DFT results

Within PBE, Ta3N4 [P21/m] is found to have a cell volume per atom of 10.4 A^3/atom.

CaV2O4 [P21/m] was studied in r²SCAN, where its cell volume per atom equals 11.7 A^3/atom. Experiment gives CaV2O4 (Pnma) a volume of 10.54 Å³/atom (diffraction).

Within HSE06, CuBiOS [P4/nmm] is found to have a cell volume per atom of 16.0 A^3/atom.

Within r²SCAN, Ir2Pt5B [P-6m2] is found to have a cell volume per atom of 14.0 A^3/atom.

VF3 [R-3c] was studied in r2SCAN+U+rVV10, where its cell volume per atom equals 11.9 A^3/atom. Experimentally, VF3 (R-3c) has a volume of 12.95 Å³/atom (diffraction).

AgKF2 [Fd-3m] was studied in r2SCAN+rVV10, where its cell volume per atom equals 16.2 A^3/atom.

BiIn5Au [I4mm] was studied in r²SCAN, where its cell volume per atom equals 27.2 A^3/atom.

Within r²SCAN, GaFe3HfLu [P-3m1] is found to have a cell volume per atom of 15.4 A^3/atom.

Sr2HoOsO6 [I4/m] was studied in r²SCAN, where its cell volume per atom equals 13.7 A^3/atom.

Within r²SCAN, α-BeH2 [Ibam] is found to have a cell volume per atom of 7.8 A^3/atom. In experiments on it, the volume is 8.09 Å³/atom (diffraction).

FeCsGeO4 [Cm] was studied in PBE, where its cell volume per atom equals 20.1 A^3/atom.

YNi2 [Fd-3m] (no spin) was studied in PBE, where its cell volume per atom equals 15.5 A^3/atom. When YNi2 (Fd-3m) is measured, the volume is 15.43 Å³/atom (diffraction).